Compound; Space group; Functional; Remark; Result; expt.
La4O4Se3; Amm2; hybrid DFT (HSE06); -; "computed minimum direct energy gap 2.44 eV; computed band-gap energy (incl. SOC) 2.39 eV; volumetric mass density 6.14 g/cm³; energy above the convex hull of competing phases -34 meV/atom"; band gap 1.9 eV (powder, diffuse reflectance), band gap 1.89 eV (diffuse reflectance), density 6.19 g/cm³ (single crystal, directly measured density)
Y2BeO4; Pnma; DFT (r2SCAN); -; computed minimum direct energy gap 4.73 eV; -
tetragonal calcium titanium oxide; I4/mcm; hybrid DFT (HSE06); -; computed minimum direct energy gap 3.86 eV; CaTiO3 (orthorhombic perovskite, Pnma): smallest direct gap 3.5 eV (Gamma-Gamma, approximate)
Ag2CdSiTe2Se2; C2; hybrid DFT (HSE06); -; computed minimum direct energy gap 1.33 eV; -
Rb3DySc2O6; P63/mcm; hybrid DFT (HSE06); 4f levels left out; "computed minimum direct energy gap 5.18 eV; computed band-gap energy (incl. SOC) 5.10 eV"; -
Zn2Ta2NF11; C2; hybrid DFT (HSE06); -; "computed minimum direct energy gap 5.10 eV; computed band-gap energy (incl. SOC) 5.01 eV; volumetric mass density 4.72 g/cm³; energy above the convex hull of competing phases 26 meV/atom"; -
LuAl3Te6; P-31c; hybrid DFT (HSE06); -; "computed minimum direct energy gap 2.39 eV; computed band-gap energy (incl. SOC) 2.14 eV"; -
La3BiO6; Ia-3; hybrid DFT (HSE06); -; "computed minimum direct energy gap 3.65 eV; computed band-gap energy (incl. SOC) 3.21 eV"; -
chalcopyrite zinc silicon arsenide; I-42d; HSEsol; -; "computed minimum direct energy gap 1.66 eV; computed band-gap energy (incl. SOC) 1.59 eV; volumetric mass density 4.79 g/cm³; energy above the convex hull of competing phases -106 meV/atom"; smallest direct gap 2.13 eV (chalcopyrite, 300 K, A transition, pseudodirect material), band gap 1.74 eV (experimental pseudodirect gap quoted from Landolt-Börnstein), density 4.7 g/cm³ (chalcopyrite)
CaLaAlGeO6; R3; DFT (r2SCAN); -; "computed minimum direct energy gap 4.77 eV; computed band-gap energy (incl. SOC) 4.64 eV"; -
KLiTiSiO5; P4/nmm; hybrid DFT (HSE06); -; computed minimum direct energy gap 5.29 eV; -
InSiO3; C2/c; hybrid DFT (HSE06); -; computed minimum direct energy gap 3.63 eV; -
NaSr4SnSe2S2; Pmmn; hybrid DFT (HSE06); -; "computed minimum direct energy gap 1.42 eV; computed band-gap energy (incl. SOC) 1.03 eV"; -
Lu2MgHfO6; P21/c; hybrid DFT (HSE06); -; computed minimum direct energy gap 6.74 eV; -
Hg4(HF)(OH)4F4; P21; r²SCAN+rVV10; -; computed minimum direct energy gap 1.93 eV; -
KZnP; P63/mmc; hybrid DFT (HSE06); -; computed minimum direct energy gap 1.76 eV; -